Calculations on triclinic HfTi2MoC2N2 (space group P1) with PET-OMat-S (machine-learned potential) yield a volume of 10.6 Å3/atom. Calculations on tetragonal ZrRuFeSn (space group P42/mmc) with DFT-PBEsol yield a volume of 15.6 Å3/atom. With SevenNet-0 (machine-learned potential), we obtain for wurtzite-stannite copper zinc silicon selenide (biaxially strained by -1% in the (010) plane) a volume of 21.7 Å3/atom. With DFT-PBEsol, we obtain for monoclinic Ga3AlN2As2 (space group Pm) a volume of 16.4 Å3/atom. Calculations on monoclinic Sc2TaC2 (space group C2/c) with PET-MAD-S 1.6 (machine-learned potential) yield a volume of 14.7 Å3/atom. Calculations on hcp V (space group P63/mmc) with DFT (LDA) yield a volume of 12.9 Å3/atom. As measured, V (Im-3m) has a volume of 13.86 Å³/atom (diffraction). With SevenNet-0 (machine-learned potential), we obtain for tetragonal CoAg2Cu (space group P4/mmm) a volume of 14.7 Å3/atom. With HSE03, we obtain for tetragonal Hf3Ge2 (space group P4/mbm) (external pressure of 7.5 GPa) a volume of 18.0 Å3/atom. Calculations on rhombohedral SnGe11Si2 (space group R3m) (external pressure of 6 GPa) with DFT (r2SCAN) yield a volume of 21.6 Å3/atom. Calculations on NaAlSe2 (space group P-3m1) with hybrid DFT (HSE06) yield a volume of 20.9 Å3/atom. As measured, NaAlSe2 (C2/c) has a volume of 24.88 Å³/atom (diffraction). Calculations on cubic TlPdF3 (space group Pm-3m) with DFT-PBEsol yield a volume of 15.4 Å3/atom. With r2SCAN+SOC, we obtain for Zr2V2C3N (space group R-3m) a volume of 10.7 Å3/atom. Calculations on SrScAgTe3 (space group P21/m) with MACE-MPA-0+D3(BJ) (machine-learned potential) (remark: doubtful: it relaxed to a cell whose proportions differ from the given one's by over 8%) yield a volume of 28.1 Å3/atom. Calculations on monoclinic Pb3GeTeSSe2 (space group C2/m) with MACE-MPA-0 (machine-learned potential) yield a volume of 28.7 Å3/atom. Calculations on calcite-type aluminum orthoborate with DFT-PBEsol yield a volume of 7.9 Å3/atom. Measurements on it find a volume of 7.91 Å³/atom (diffraction). Calculations on monoclinic Sr3Cd4Si2 (space group C2/m) with DFT-PBEsol yield a volume of 26.4 Å3/atom.